Computed values

Within HSE06@PBE, the (11-20) face of rosiaite-type CaO6Sb2 (7.9 Å thin film) is found to have an ionization energy of 8.5 eV.
A sheet of InS (space group P63/mmc) (2 layers) was studied in PBE+D3(BJ)+SOC, where its ionization energy equals 6.1 eV.
A 2D sheet of SSe5W3 was studied in HSE06 (remark: doubtful), where its ionization energy equals 5.7 eV.
The (11-20) face of AlAs2Ga (space group P3m1) (6.1 Å thin film) was studied in HSE06@PBE, where its ionization energy equals 5.8 eV.
Within PBEsol, a 2D sheet of PbSe (space group Cmcm) (4-layer slab) is found to have an ionization energy of 4.5 eV.
A 2D sheet of BrCdI (space group P3m1) (2-layer slab) was studied in r²SCAN+rVV10 (remark: doubtful), where its ionization energy equals 6.8 eV.
Within r²SCAN, a sheet of Ge2SiH is found to have an ionization energy of 4.7 eV.
The (100) surface of GaAl4Sb5 (space group Imm2) (4.3 Å film) was studied in PBEsol, where its ionization energy equals 5.1 eV.
The (001) face of gamma-AlLiO2 (7.8 Å thin film) was studied in HSE06@PBE, where its ionization energy equals 7.6 eV.
Within LDA, the (100) face of Cd2SSe (space group Pmn21) (8.3 Å thin film) is found to have an ionization energy of 6.1 eV.
The (010) face of orthorhombic InLiSe2 (8.4 Å thin film) was studied in PBEsol, where its ionization energy equals 6.0 eV.
The (110) face of zinc-blende CSn (5.4 Å thick hydrogen-passivated film) was studied in MS2, where its ionization energy equals 4.8 eV.
The (100) surface of Al5P2As3 (space group I-4m2) (7.9 Å film) was studied in SCAN, where its ionization energy equals 5.7 eV.
The (0001) surface of beta-Sn3N4 (space group P63/m) (3.5 Å film) was studied in LAK, where its ionization energy equals 6.3 eV. Experimentally, Sn3N4 (Fd-3m) has an ionisation energy of 5.9 eV (film).
The (11-20) surface of BaAg2S2 (space group P-3m1) (4.3 Å film) was studied in PBE, where its ionization energy equals 3.9 eV.
Within PBE+D3(BJ), the (11-20) face of SSeTeZn3 (space group P3m1) (4.0 Å thin film) is found to have an ionization energy of 5.6 eV.
Within PW91, the (110) face of chalcopyrite P2SiZn (space group I-42d) (9.6 Å thin film) is found to have an ionization energy of 5.6 eV.
The (110) surface of rock-salt BaSe (space group Fm-3m) (18.9 Å film) was studied in PBE+D3, where its ionization energy equals 3.9 eV. In experiments on BaSe (cubic, Fm-3m), the ionisation energy is 4.7 eV (298 K, photoelectric threshold).
Within PBE0@PBE, a 2D sheet of MoTe2 is found to have an ionization energy of 5.3 eV.
Within PBEsol, the neutral Se vacancy (V_Se) in a sheet of SeTeW (36-site supercell) (remark: doubtful) is found to have an ionization energy of 5.3 eV.
The (11-20) face of CdMgS2 (space group R3m) (8.1 Å thin film) was studied in r²SCAN+D4, where its ionization energy equals 6.5 eV.
The (110) face of vacancy-ordered double perovskite Cl6Cs2Pb (7.7 Å thin film) was studied in PBE+D3(BJ), where its ionization energy equals 7.3 eV.
The (001) face of ferruccite (BF4Na) (space group Cmcm) (10.3 Å thin film) was studied in PBEsol, where its ionization energy equals 9.2 eV.
Within PBE, a sheet of Mo4Se3STe4 (remark: doubtful) is found to have an ionization energy of 4.7 eV.
A film, in (100) orientation, of PaSb2 (thickness ~9 Å, As replacing the outermost Sb atoms) was studied in HSEsol, where its ionization energy equals 4.5 eV.
Within LDA, the (0001) surface of alpha-quartz SiO2 (space group P3221) (9.1 Å film) is found to have an ionization energy of 8.4 eV. Experimentally, SiO2 (amorphous) has an ionisation energy of 9.4 eV.
The (010) face of Cd4SSeTe2 (space group Cm) (11.0 Å thin film) was studied in PBEsol, where its ionization energy equals 5.4 eV.
The (100) surface of Al3P2As (space group Pmn21) (5.9 Å film) was studied in r²SCAN+D3(BJ), where its ionization energy equals 5.7 eV.
Within PBE+D3(BJ), a 2D sheet of InSe (space group R3m) (3-layer slab) is found to have an ionization energy of 5.5 eV.
Within revPBE+D3(BJ), a 2D sheet of GeSSe3Sn (space group Cm) (1 monolayer) (remark: doubtful) is found to have an ionization energy of 5.9 eV.
Within RPBE, the (110) face of GeO4Si (space group I41md) (6.5 Å thin film) is found to have an ionization energy of 8.2 eV.
The (11-20) surface of NaLi5P2 (space group P3m1) (10.8 Å film) was studied in LDA, where its ionization energy equals 3.6 eV.